Ni8Ge2B3 (Pmmn): theory against experiment

Volume: calculated: r2SCAN 9.84 Å³/atom; r²SCAN+rVV10 9.76 Å³/atom | expt.: 10.26 Å³/atom (diffraction)